Computed values

LDA run on B5AlN6 in R3 finished: calculated minimum direct band gap = 5.596 eV
HSE06 run on cubic barium stannate finished: calculated minimum direct band gap = 2.498 eV; vs experiment: smallest direct gap = 3.1 eV (cubic perovskite, single crystal, optical transmission)
PBE run on ordered AlP0.5As0.5 in R3m, under 1 GPa pressure finished: calculated minimum direct band gap = 2.168 eV
PBEsol run on KTaO3 in Pm-3m, -1.2% biaxial strain in the (001) plane finished: calculated minimum direct band gap = 2.716 eV; vs experiment: unstrained KTaO3 (Pm-3m): smallest direct gap = 4.35 eV (single crystal, spectroscopic ellipsometry)
r²SCANh run on tetragonal PTO, (001) plane strained biaxially by -3% finished: calculated minimum direct band gap = 3.862 eV
GLLB-SC run on ordered GeS0.5Se0.5 in P2_1/m, [010] axis strained by +1.5%, remaining dimensions unchanged finished: calculated minimum direct band gap = 1.904 eV; vs experiment: unstrained GeS0.5Se0.5 (alloy, Pnma): smallest direct gap = 1.38 eV (polarised absorption and photoreflectance)
PBE run on BeLa2P2Te in P-6m2 finished: calculated minimum direct band gap = 1.752 eV
PBE run on ordered Mg0.5Zn0.5S in Cm, (001) plane strained biaxially by +2.4% finished: calculated minimum direct band gap = 2.442 eV